Calculated properties

Crystal & Space group & Case & Method & Remark & Result & experiment \\
\hline
L12 TiPd3 & Pm-3m & +1.5% biaxial strain in the (111) plane & SevenNet-l3i5 (machine-learned potential) & without LO-TO splitting & highest zone-center phonon 213 cm-1 & - \\
MoCo & P4/mmm & -1% biaxial strain in the (001) plane & TPSS & - & density of states within about 0.2 eV of the Fermi level 0.599 states/eV per atom; mean Fermi velocity 5.740 10⁵ m/s; energy relative to the unstrained cell 4.184 meV/atom; mean in-plane stress, positive in tension -5.170 GPa & - \\
Mg$_3$Hf$_5$Zr & Cm & - & PBEsol & - & volume 22.1 Å³/atom & - \\
TeO$_2$ & Fdd2 & +3% equibiaxial strain in (001) & r²SCAN & - & computed smallest direct gap 4.070 eV & unstrained TeO2 (alpha-TeO2 (paratellurite), P41212): smallest direct gap 3.79 eV (powder, diffuse reflectance spectroscopy) \\
Li2Ga2SeS3 & C2 & - & WC & - & electron effective mass 0.30 m_e & - \\
CuCdGaS$_3$ & Cm & - & SCAN & doubtful: it includes the strain energy of another functional's geometry & formation energy -0.71 eV/atom & - \\
Ta$_5$Mo & P4/mmm & - & MACE-MPA-0 (machine-learned potential) & - & lowest optical phonon at the zone centre (negative if imaginary) 55.65 cm⁻¹ & - \\
GaAl$_3$N$_3$As & Pm & - & HSE06 & doubtful: it includes the strain energy of another functional's geometry & formation energy -0.72 eV/atom & - \\
CsRbBi$_2$F$_8$ & C2 & - & HSE06+BSE & - & binding energy of the lowest direct exciton 1.383 eV; energy of the lowest bright exciton 4.728 eV; refractive index at 589 nm with excitons 1.791 & - \\
Sc$_2$HfCu & P4/mmm & +1% uniaxial deformation along [001] & HSE06 & - & volume 20.6 Å³/atom & - \\
YLuO$_3$ & Pnma & - & rev-vdW-DF2 & - & computed band gap 4.26 eV & - \\
AgCuTlInSe$_4$ & I$\bar{4}$ & - & BEEF-vdW & - & volume 28.6 Å³/atom & - \\
MoRuCu & I4mm & - & r²SCAN-L & - & density of states within about 0.2 eV of the Fermi level 0.973 states/eV per atom; mean Fermi velocity 2.419 10⁵ m/s & - \\
SrGa2P2 & P63/mmc & - & HSE06 & - & computed band gap 0.64 eV & - \\
La$_2$PTe & R$\bar{3}$m & - & SevenNet-l3i5 (machine-learned potential) & - & bulk modulus 60 GPa & - \\
TiOsAl2 & F-43m & - & RPA@r²SCAN & - & formation energy -0.50 eV/atom & - \\